First-principles data

TPSS predicts that SnSi5C6 [P3m1] (remark: doubtful: it includes the strain energy of another functional's geometry) has a heat of formation of -0.1 eV per atom.

Experimentally, unstrained AlN (P63mc) has a density of 3.2 g/cm³ (theoretical density). Experimentally, unstrained AlN (wurtzite, P63mc) has a = 3.111, c = 4.978 Å (298 K). PBE gives wurtzite AlN [P63mc] (+1% uniaxial strain along [11-20]) an a-axis lattice constant of 3.130 Å, a unit cell dimension c of 5.007 Å, a D_calc of 3.185 g/cm³, an average nearest-neighbor distance of 1.903 Å, a shortest bond length from Al to its first coordination sphere of 1.903 Å and a maximum first-shell Al–neighbour separation r_max of 1.915 Å.

PBEsol gives rhombohedral SrGeSb [R3] a cell volume per atom of 30 Å^3/atom.

In the lab, unstrained SiC (R3m) shows a volume of 10.33 Å³/atom (diffraction). PBEsol predicts that 4H-SiC [P6_3mc] (under biaxial strain of -0.8% in the (0001) plane) has a cell volume per atom of 10 Å^3/atom.

r2SCAN predicts that monoclinic IrPt3Si4 [Cm] ([001] axis strained uniaxially by -1.5%) has a maximum first-shell Pt–neighbour separation r_max of 2.933 Å and a mean lateral strain ε_lat of 0.489 %.

r2SCAN predicts that Ba2ZrTiO6 [Fm-3m] (remark: doubtful: it includes the strain energy of another functional's geometry) has a heat of formation of -3.5 eV per atom.

PBEsol predicts that monoclinic Ta2LiKO6 [C2] (under biaxial strain of -1% in the (010) plane) has an average electron effective mass of 2.50 m_0.

PBEsol gives monoclinic TiZr6HfN8 [P2/m] ([010] axis strained uniaxially by +3%) a cell volume per atom of 12 Å^3/atom.